1. MoWO$_{6}$ (Amm2), freestanding sheet, 1 layer: HSE06 calculated bandgap energy 1.09 eV
2. base-centered orthorhombic (BCO) TiNi: PBEsol DOS near E$_{F}$ (about ±0.2 eV) 0.697 states/eV per atom, average band velocity magnitude at E$_{F}$ 2.046 10⁵ m/s
3. InAl2As3 (P3m1): HSE06@PBE calculated bandgap energy 1.58 eV
4. HgMgLu$_{4}$S$_{8}$ (F$\bar{4}$3m): SevenNet-l3i5 (machine-learned potential) polycrystalline shear wave velocity 2.030 km/s, θ$_{D}$ from the mean sound velocity 234.4 K
5. Cu2Sb-type Fe$_{2}$As: PET-OMat-S (machine-learned potential) mean atomic volume 13.4 A^3/atom [experimental value: volume = 13.10 Å³/atom (diffraction)]
6. GeSi$_{4}$(100) surface (C2/m), 11.3 Å film, hydrogen-capped: LDA (remark: doubtful: it includes the strain energy of another functional's geometry) excess energy per unit surface area vs. the bulk and free H$_{2}$ molecules 0.029 J m⁻²
7. Ge$_{4}$SiC (P3m1), neutral antisite Si on the C sublattice, 24-atom cell, from the pure elements: MACE-MPA-0 (machine-learned potential) formation enthalpy -1.54 eV
8. Al5PAs3Sb (R3m), (11-20) surface, 4.0 Å film: LDA (remark: doubtful: it includes the strain energy of another functional's geometry) surface energy γ 0.74 J m⁻²